DFT results

Within MACE-MPA-0 (machine-learned potential), rhombohedral Hg2Mg2Se3Te [R3m] (under biaxial strain of -2% in the (11-20) plane) is found to have a lowest zone-center optical phonon frequency (negative if imaginary) of 19.32 cm⁻¹.
Within PET-MAD-S 1.6 (machine-learned potential), chalcopyrite copper gallium diselenide is found to have an average volume per atom of 21.9 A^3/atom. In the lab, CuGaSe2 (I-42d) shows a volume of 21.76 Å³/atom (293 K, diffraction).
Within SCAN+rVV10, BeSiBi2 [I-42d] is found to have an average volume per atom of 26.7 A^3/atom.
Within HISS, Ba5Ca3Cd2 [P1] is found to have a computed Eg of 0.00 eV.
rhombohedral silver indium selenide [R-3m] (under biaxial strain of +1.5% in the (11-20) plane) was studied in optB88-vdW, where its DOS near EF (about ±0.2 eV) equals 0.332 states/eV per atom and its avg. Fermi velocity vF equals 3.770 10⁵ m/s.
rhombohedral Pb2S3TeZn2 [R3m] was studied in SOGGA, where its E_form equals -0.40 eV/atom.
trigonal C4SiTaV2 [P3m1] (under biaxial strain of +2% in the (10-10) plane) was studied in r2SCAN, where its average volume per atom equals 12.0 A^3/atom.
Within HISS, orthorhombic IrSbTe [Pmn2_1] is found to have an average volume per atom of 22.6 A^3/atom.
Within LDA, orthorhombic CuPb2S3 [Immm] is found to have an average volume per atom of 21.4 A^3/atom.
orthorhombic Cu4FeRh [Amm2] was studied in LDA, where its magnetic moment equals 0.51 μB/atom.
rhombohedral Ta4W [R-3m] (uniaxial strain ε = -1.5% along [11-20]) was studied in r2SCAN, where its lowest zone-center optical phonon frequency (negative if imaginary) equals 128.7 cm⁻¹.
Within SevenNet-0 (machine-learned potential), cubic RhY2 [Fm-3m] (remark: without LO-TO splitting) is found to have a top zone-centre optical mode of 161 cm⁻¹.
tetragonal S4TeZn5 [I-4m2] was studied in LDA, where its average volume per atom equals 20.1 A^3/atom.
Within HSE06, tetragonal BrSbZn2 [P-4m2] is found to have a computed direct band gap of 1.788 eV.
Within PET-OMAD-S (machine-learned potential), trigonal AlCNZr3 [P-3m1] is found to have a lowest zone-center optical phonon frequency (negative if imaginary) of 54.07 cm⁻¹.
Within SevenNet-l3i5 (machine-learned potential), monoclinic KNa2OPS3 [Cm] (pressure: 1.5 GPa) is found to have an average volume per atom of 21.3 A^3/atom.